The neutral point defect Nb(Li) in ilmenite-type lithium metaniobate (40-atom cell, from the pure elements) was studied in PBE, where its formation energy equals 2.8 eV.
Within r2SCAN, a (11-20) slab of InScO3 (space group R3c) (5.4 Å film) is found to have an ionization potential of 6.2 eV.
Within PBEsol, As substituting for Si (site 7 of 7) in Sn3Si7 (space group R3m) (4.76% As) is found to have a lattice constant a of 4.096 Å, a lattice constant c of 49.72 Å, a mean distance from the doped site to its 4 nearest neighbours of 2.515 Å and a change in volume per atom of 0.292 %.
V2CrFe (space group P4/mmm) was studied in PBEsol, where its lattice constant a equals 2.857 Å, its lattice constant c equals 5.722 Å, its density equals 7.458 g/cm³, its mean distance to the nearest neighbour equals 2.470 Å and its shortest distance between two atoms equals 2.466 Å.
A (11-20) slab of CSi3 (space group P3m1) (5.1 Å film) was studied in r2SCAN, where its work function equals 5.3 eV.
A sheet of LuTlPI was studied in PBEsol, where its lattice constant a equals 4.012 Å and its height between the outermost atoms equals 5.135 Å.
A (010) slab of TiTaSi4 (space group Amm2) (7.1 Å film) was studied in BLYP (remark: doubtful: it includes the strain energy of another functional's geometry), where its surface energy equals 1.2 J/m².
Hf2Ga (space group I4/mcm) was studied in r2SCAN, where its volume equals 19 Å³ per atom. Experimentally, it has a volume of 19.74 Å³/atom (diffraction).
Within r2SCAN, chalcopyrite copper indium selenide (space group I-42d) is found to have a lattice constant a of 5.804 Å, a lattice constant c of 11.67 Å, a density of 5.681 g/cm³, a mean distance to the nearest neighbour of 2.472 Å and a shortest distance between two atoms of 2.423 Å. As measured, it has a = 5.785, c = 11.57 Å (chalcopyrite, 298 K) and a density of 5.89 g/cm³ (chalcopyrite).
Within r2SCAN, NiAs-type PtSn (space group P63/mmc) is found to have a density of states within about 0.4 eV of the Fermi level of 0.354 states/eV per atom.
A (11-20) slab of Na2LiSbO4 (space group P-6m2) (5.4 Å film) was studied in PBEsol, where its work function equals 4.1 eV.
Within BLYP, TaNb2Si6 (space group C222) is found to have a density of states within about 0.4 eV of the Fermi level of 0.313 states/eV per atom.
Within PBE+D3(BJ), the point defect P(Se) (site 5 of 5) in Sn3SSe5 (space group P3m1) (1 in 20) (remark: doubtful) is found to have a net spin moment of the cell of 1 μB and a largest spin moment on one atom of 0.176 μB.
Within HSE06@PBE, a (11-20) slab of CuPt-ordered Ga2PAs (8.0 Å film) is found to have a theoretical band gap of 1.5 eV. In experiments on bulk Ga2PAs (alloy, F-43m), the band gap is 2.0 eV (300 K).
A (10-10) slab of hexagonal trisodium bismuthide (space group P63/mmc) (9.4 Å film) was studied in LAK (remark: doubtful: it includes the strain energy of another functional's geometry), where its surface energy equals 0.6 J/m².
Within AM05, the point defect As(Te) in RhTe2 (rhodium ditelluride) (space group Pa-3) (1 in 16) is found to have a density of states within about 0.4 eV of the Fermi level of 0.607 states/eV per atom.
Within PBEsol, a (100) slab of WMoSi4 (space group C2/m) (8.1 Å film) is found to have a work function of 4.5 eV.
Within PBE, GaAlP2 (space group Cm) is found to have a lattice constant a of 14.44 Å, a lattice constant b of 3.885 Å and a lattice constant c of 6.724 Å.
Within PBE, a (010) slab of HfTiO4 (hafnium titanate) (space group P21/c) (9.5 Å film) is found to have a theoretical band gap of 3.0 eV. As measured, HfTiO4 (orthorhombic, Pbcn) has an optical gap of 3.42 eV (film, annealed, indirect allowed transition, XPS Hf:Ti 0.38:0.62, optical absorption).
The neutral point defect Ga(Ti) (site 1 of 2) in Ti6GaPb (space group P-6m2) (24-atom cell) was studied in PBE, where its density of states within about 0.4 eV of the Fermi level equals 1.200 states/eV per atom.
Within LDA, Sb substituting for S (site 2 of 4) in MgZn4S4Se (space group Cm) (1 in 12) (remark: doubtful: the moment doesn't fit the electron count, so bands are partly filled on this k-mesh) is found to have a net spin moment of the cell of 0.706 μB and a largest spin moment on one atom of 0.368 μB.
The neutral point defect H(i) in In3Ga2Sb2As3 (space group Cm) (30-atom cell) was studied in PBE, where its largest shift of a host atom equals 0.514 Å.
Within HSE06@PBE, a neutral O vacancy (next to 1 Ge and 1 Si) in GeSi3O8 (space group P-4) (24-atom cell) is found to have a theoretical widest gap near the Fermi level of 6.590 eV and a theoretical gap between filled and empty levels of 6.590 eV.
Within MACE-MPA-0 (machine-learned potential), theta-Al2O3 (space group C2/m) is found to have a formation energy of -3.2 eV per atom. Experimentally, Al2O3 (alpha, R-3c) has a formation enthalpy of -400 kcal/mol (298 K).
An atomically thin sheet of WMoS2Se2 (space group Cm) (1 layer) was studied in PBEsol, where its ionization potential equals 5.5 eV.
Sn2GeS2Se4 (space group Cm) was studied in r²SCAN+D3(BJ), where its mean electron effective mass equals 0.30 electron masses.
The (001) surface of rock-salt ScN (space group Fm-3m) (4.5 Å film) was studied in PBE+D2, where its electron affinity equals 2.8 eV.
The (100) surface of HfO2 (space group Pca21) (7.8 Å film) was studied in PBE (remark: doubtful: it includes the strain energy of another functional's geometry), where its surface energy equals 1.2 J/m².
Within PBE, the point defect Ga(Zn) (next to 1 S and 3 Se) in Zn2SSe (space group P63mc) (1 in 16) (remark: doubtful: the moment doesn't fit the electron count, so bands are partly filled on this k-mesh) is found to have a net spin moment of the cell of 0.665 μB and a largest spin moment on one atom of 0.138 μB.
Within PBE, the (001) surface of IrCoGe2 (space group P21) (9.6 Å film) (remark: doubtful: it includes the strain energy of another functional's geometry) is found to have a surface energy of 1.0 J/m².
Within PBE, a (110) slab of zircon-type scandium orthoarsenate (space group I41/amd) (4.8 Å film) is found to have a mean distance to the nearest neighbour of 1.791 Å, a distance between the film's outermost nuclei of 4.393 Å and a shortest distance between two atoms of 1.716 Å.
Within PBEsol, a (10-10) slab of L11 NiCu (3.6 Å film) is found to have a net magnetic moment of 0.3 μB per atom.